Simulation summary

At the GGA-PBE level, Cu4In3Sn [Pmm2] (+2.4% uniaxial strain along [001]) shows an atomic volume of 18.5 Å3/atom.
At the HSE06@PBE level, ordered AlSb0.5As0.5 [F-43m] shows a calculated bandgap energy of 1.11 eV.
According to rev-vdW-DF2, GeO8Zr3 [P2/m] (at the lattice parameters of Sn3GeO8) has a calculated smallest valence-to-conduction band gap at the same k-point of 2.392 eV.
According to r²SCAN, ZrSi4GeN8 [I-4] has an a-axis length of 6.753 Å, a c lattice constant of 6.598 Å, a theoretical density of 4.286 g cm⁻³, a nearest-neighbor distance averaged over all atoms of 1.764 Å, a shortest center-to-vertex distance in the Ge coordination polyhedron of 1.902 Å and a longest Ge bond length in the first coordination shell of 1.902 Å.
At the GGA-PBEsol level, ordered In0.75Ga0.25Te0.75Se0.25 [Immm] ([100] axis strained uniaxially by +2.4%) (remark: doubtful) shows a strain energy per atom of 4.361 meV atom⁻¹.
According to GGA-PBEsol, ordered TiSn0.5Si0.5O4 [Pmmm] has a m_h* (harmonic average over directions) of 1.865 m_0, an isotropic shear modulus μ (Hill approximation) of 111.2 GPa, a polycrystalline Young's modulus (Hill) of 286.8 GPa, a Poisson's ratio ν_H in the Hill approximation of 0.289 and a longitudinal sound velocity v_l (polycrystalline) of 8.674 km/s.
According to r²SCAN, an isolated sheet of ordered Mo0.5W0.5S2 has an ionization potential (IP) of 6.02 eV.
When CdS (P63mc) is measured, the volume is 25.12 Å³/atom (diffraction). According to MACE-MPA-0 (machine-learned potential), hexagonal cadmium(II) sulfide has an atomic volume of 26.3 Å3/atom.
Experiment gives GeSe (Pnma) a band gap of 1.13 eV (single crystal, room-temperature absorption). At the LDA level, α-GeSe [Pnma] shows a calculated bandgap energy of 0.19 eV.
According to r²SCAN, Al2GaN4Y [Pm] (at the lattice parameters of InGaAl2N4) (remark: without LO-TO splitting) has an ω_max(Γ) of 791 1/cm.
According to GGA-PBE, AgAu [R-3m] has an a-axis length of 2.943 Å, a c lattice constant of 14.27 Å, a theoretical density of 14.18 g cm⁻³, a nearest-neighbor distance averaged over all atoms of 2.923 Å and a minimum Au–neighbor distance d_min of 2.923 Å.
At the TPSS level, PdSi3Ti2V2 [Pm] ([001] axis strained uniaxially by +2%) shows a N(E) within ~0.2 eV of E_F of 0.710 states/eV per atom.
At the GGA-PBEsol level, CMoNZr [P3m1] (under +1.5% shear between [0001] and [11-20]) shows a nearest-neighbor distance averaged over all atoms of 2.202 Å, a shortest center-to-vertex distance in the Zr coordination polyhedron of 2.290 Å and a longest Zr bond length in the first coordination shell of 2.372 Å.
At the LDA level, ordered BaZr0.5Ti0.5O3 [P4mm] (at the lattice parameters of Pb2ZrTiO6) (remark: without LO-TO splitting) shows an ω_max(Γ) of 728 1/cm.
According to PW91, O9Pb3SnTi2 [P4/mmm] (remark: doubtful: it includes the strain energy of another functional's geometry) has an E_form of -2.04 eV atom⁻¹.
According to GGA-PBE, Hf3NbN4 [C2/m] (+1.2% biaxial strain in the (010) plane) has a N(E) within ~0.2 eV of E_F of 0.330 states/eV per atom, a strain energy per atom of 5.234 meV atom⁻¹ and an average in-plane stress (tensile positive) of 5.888 GPa.
At the GGA-PBEsol level, Al2CuTa [I-4m2] shows a theoretical density of 8.367 g cm⁻³, a nearest-neighbor distance averaged over all atoms of 2.641 Å, an a-axis length of 3.736 Å, a c lattice constant of 8.489 Å and a ⟨d⟩ from the Cu site to its 12 NNs of 2.765 Å.
According to GGA-PBEsol, hcp Cd [P63/mmc] (-1.5% biaxial strain in the (10-10) plane) (remark: without LO-TO splitting) has an ω_max(Γ) of 103 1/cm.
At the GGA-PBE level, HfZr2TiSe8 [Amm2] shows an atomic volume of 29.6 Å3/atom.
According to LDA, MoS2Se2V [P-6m2] (4.5 GPa) has a magnetic moment per atom of 0.00 μB/atom.
At the SevenNet-l3i5 (machine-learned potential) level, Mo2S3Se3Ta [P3m1] (remark: doubtful: it includes the strain energy of another functional's geometry) shows an E_form of -0.78 eV atom⁻¹.
At the LDA level, BaLi4MgSi2 [Pmm2] (-1.2% equibiaxial strain in (100)) shows an atomic volume of 19.5 Å3/atom.
In the lab, Fe3Si (DO3, Fm-3m) shows an ordered moment of 2.3 μB (for Fe, B site, neutron diffraction). According to GGA-PBE, triiron silicide [Pm-3m] has a N(E) within ~0.2 eV of E_F of 0.697 states/eV per atom, a mean Fermi speed of 2.673 10⁵ m/s, a DOS spin polarization near E_F of -60.03 % and a maximum site-projected spin moment of 2.168 μ_B.
According to PBE0@PBE, yttrium orthoaluminate [I4/mcm] has a calculated bandgap energy of 6.23 eV.
At the GGA-PBE level, barium monogermanide [Cmcm] (+2% [001] uniaxial strain, lateral dimensions fixed) shows an electronic DOS g(E_F) of 0.313 states/eV per atom and an applied uniaxial stress (σ > 0 for tension) of 1.156 GPa.
Experimentally, unstrained CoCl2 (rhombohedral, R-3m) has an ordered moment of 3.1 μB (for Co, neutron diffraction). According to B3LYP, CdCl2-type cobalt dichloride [R-3m] ([11-20] axis strained uniaxially by -0.8%) has a maximum site-projected spin moment of 2.644 μ_B.
According to AM05, LaTeCl [P4/nmm] (-3.6% uniaxial strain along [110]) has a m_h* (harmonic average over directions) of 0.384 m_0.
According to HSE06@PBE, ordered Mg0.5Zn0.5GeO3 [R3] (+1.5% equibiaxial strain in (0001)) has a calculated bandgap energy of 4.59 eV.
Measurements on Ni (bcc, Im-3m) find a saturation moment per atom of 0.52 μB (film under 3.5 nm thick on GaAs(001)). According to MS2, bcc nickel has a magnetic moment per atom of 0.62 μB/atom.
At the r²SCAN level, FeNaO6Sn2 [C2/c] (remark: not the ground state) shows a shortest center-to-vertex distance in the Fe coordination polyhedron of 2.014 Å and a longest Fe bond length in the first coordination shell of 2.079 Å.
According to PET-OMAD-S (machine-learned potential), Ni2NH [P-4m2] has an atomic volume of 8.0 Å3/atom.
At the LDA+U level, CrI6Ti [R3] shows a magnetic moment per atom of 0.50 μB/atom.